Calculations on La6O8(O2) (P-1) with r²SCAN yield an atomic volume of 16 Å^3/atom.
Measurements on CaV2O10P2 (Fdd2) find an ordered moment of 0.9 μB (powder, for V, 1.8 K, saturation magnetization per V). With r2SCAN+U, we obtain for CaV2O10P2 (Fdd2, no. 43) (remark: the magnetic order is undecided) a largest site-resolved magnetic moment of 0.75 μB, a spontaneous magnetization of 0.14 T and a magnetic energy difference ΔE = E_other − E_FM (lowest-energy other order) of 0.0 meV per magnetic atom.
Calculations on FeSrBa2N3 (P4/nmm, no. 129) with r²SCAN yield a net magnetization of 0.0 μB/atom.
As measured, Ge3N4 (rhombohedral, R-3) has a density of 5.29 g/cm³ (X-ray). Calculations on Ge3N4 (germanium(IV) nitride) (Pnma, no. 62) with r²SCAN yield a density ρ of 6.38 g/cc, a decomposition energy (negative if stable) of 226 meV/atom and a cohesive energy of 4.34 eV per atom.
With PET-MAD, harmonic, on a structure that the potential relaxed and DFT didn't, we obtain for Sr2InAlO5 (Ima2) a minimum optical mode frequency at Γ from a machine-learning force field (MLFF, imaginary modes negative) of -47 cm^-1, a highest Γ-point phonon frequency without LO-TO splitting (machine-learning potential) of 782 cm^-1, a lowest phonon frequency at cell-doubling wavevectors from a machine-learning potential (negative if imaginary) of -46 cm^-1, a frequency of the most unstable phonon mode with a machine-learned interatomic potential (negative, or 0 if all modes are stable) of -47 cm^-1 and a maximum phonon frequency (machine-learning potential) of 849 cm^-1.
Calculations on PtNi4Co3 (P-6m2, no. 187) with r²SCAN yield a shear modulus G of 92 GPa and a modulus of elasticity of 243 GPa.
Calculations on Ti3LaBa2H3O6 (P-3m1, no. 164) with r²SCAN yield a formation energy of -2.4 eV per atom.
With r2SCAN+U, we obtain for VOF (P21) a shear modulus G of 84 GPa and a modulus of elasticity of 215 GPa.
Calculations on Ga3LuO6 (R-3m, no. 166) with r²SCAN yield a density ρ of 7.22 g/cc, a decomposition energy (negative if stable) of 124 meV/atom and a cohesive energy of 5.42 eV per atom.
With r2SCAN+rVV10, we obtain for Sn2SiO4 (P2/c) a net magnetization of 0.0 μB/atom.
With r2SCAN+rVV10, we obtain for TaGa2Te5 (P2_1/c, no. 14) a net magnetization of 0.0 μB/atom.
With r²SCAN, we obtain for Sc2Ba3P4 (R-3m, no. 166) (remark: the magnetic order is undecided) a net magnetization of 0.1 μB/atom.